Formula, Space group, Case, Functional, Remark, Result, measured
Ag2CdSiSe2Te2, C2, "B_Si defect, 1/4 substitution", HSE06, "doubtful: a missing or small moment may come from starting with too little spin, or none", calculated largest eigenvalue gap in the neighborhood of the Fermi level 1.148 eV; calculated highest occupied to lowest unoccupied eigenvalue gap 0.000 eV, -
Ba2InTaO6, Fm-3m, "Lu substituting for Ba, 1 in 8", HSE06, -, calculated largest eigenvalue gap in the neighborhood of the Fermi level 4.690 eV; calculated highest occupied to lowest unoccupied eigenvalue gap 0.000 eV, -
CaNi2P2O8, R-3, "Vac_Ca× defect, 52 atoms/cell", r²SCAN+rVV10, -, calculated largest eigenvalue gap in the neighborhood of the Fermi level 2.106 eV; calculated highest occupied to lowest unoccupied eigenvalue gap 0.000 eV, -
AgCNS, Pnnm, -, DD-r²SCANH, -, calculated largest eigenvalue gap in the neighborhood of the Fermi level 4.685 eV; calculated highest occupied to lowest unoccupied eigenvalue gap 4.685 eV, "AgCNS (C2/c): band gap 3.4 eV (powder, nanostructure, diffuse reflectance)"
MgAg2SnTe4, I-4, -, HSE06, -, calculated largest eigenvalue gap in the neighborhood of the Fermi level 1.130 eV; calculated highest occupied to lowest unoccupied eigenvalue gap 1.130 eV, -
α-P3N5, C2/c, "As substituting for P (site 1 of 2), 1 in 12", HSE06, -, calculated largest eigenvalue gap in the neighborhood of the Fermi level 4.998 eV; calculated highest occupied to lowest unoccupied eigenvalue gap 4.998 eV, "P3N5 (amorphous): optical gap 5.1 eV (film, approximate value)"
Ba2PN3, P-1, -, vdW-DF-cx, -, calculated largest eigenvalue gap in the neighborhood of the Fermi level 1.879 eV; calculated highest occupied to lowest unoccupied eigenvalue gap 1.879 eV, -
cesium tetrachloroplatinate(II) (Cs2PtCl4), P4/mmm, "Ga_Pt defect, 1/4 substitution", DD-RSH-CAM, doubtful, calculated largest eigenvalue gap in the neighborhood of the Fermi level 3.218 eV, -
indium orthovanadate-V, -, -, N12, -, calculated largest eigenvalue gap in the neighborhood of the Fermi level 1.556 eV; calculated highest occupied to lowest unoccupied eigenvalue gap 1.556 eV, -
Mg4CdZnS6, P2/m, "Al_Cd defect, 1/4 substitution", HSE06, -, calculated largest eigenvalue gap in the neighborhood of the Fermi level 2.534 eV; calculated highest occupied to lowest unoccupied eigenvalue gap 0.000 eV, -
Cs2CaCd2Te4, P-1, -, HSE03+SOC, -, calculated largest eigenvalue gap in the neighborhood of the Fermi level 1.937 eV; calculated highest occupied to lowest unoccupied eigenvalue gap 1.937 eV, -
In2CrMnO6, P1, "Vac_O× defect (site 1 of 6), 30 atoms/cell", r²SCAN+rVV10, doubtful, calculated largest eigenvalue gap in the neighborhood of the Fermi level 0.484 eV, -